Computed values

formula; space group; case; functional; theoretical direct gap E_g,dir [eV]; measured
MoTe2; -; 2D form; r2SCAN meta-GGA; 1.126; -
Al3As2P; P3m1; in the Ga3PAs2 lattice; HSE06 hybrid DFT; 2.797; -
Ge3Hf3N8; P-6; ε_biax = +1% in the (0001) plane; HSE06 hybrid DFT; 2.870; -
AlO4Ta; Cmc21; -; PBEsol0; 5.606; -
Al2GaInO6; R3; -; DFT (PBEsol); 2.842; -
t-Se; -; -; r2SCAN+SOC; 1.350; smallest direct gap 1.95 eV (at an unstated temperature)
H2KLiO2; Pm; ε_biax = -2% in the (100) plane; HSE06@PBE; 4.792; -
MgS2Sn; -; 2D form, uniaxial ε = +1% along the shortest lattice translation; GLLB-SC; 3.178; -
zinc-blende AlP; -; -; HSE06 hybrid DFT; 4.050; smallest direct gap 3.62 eV
alpha-PbO2-type H2Mg; -; ε_biax = -1% in the (001) plane; HSE06 hybrid DFT; 4.948; -
HfZrN2Br2; -; sheet; GLLB-SC; 3.702; -
Ba2SrTi3O9; Pm; -1.2% biaxial strain in the (001) plane; DFT-LDA; 2.207; -
AlGa3In2P6; Cm; under uniaxial strain of +3% in the [010] direction, other dimensions fixed; PBE0@PBE; 2.436; -
cubic Br3CsPb; Pm-3m; uniaxial [111] strain of -2.4%; DFT (PBE); 1.458; -
Ba2SnTiO6; Fm-3m; at 5 GPa; TASK; 3.970; -
cubic perovskite CaHfO3; Pm-3m; at 6 GPa; HSE06@PBE; 5.863; -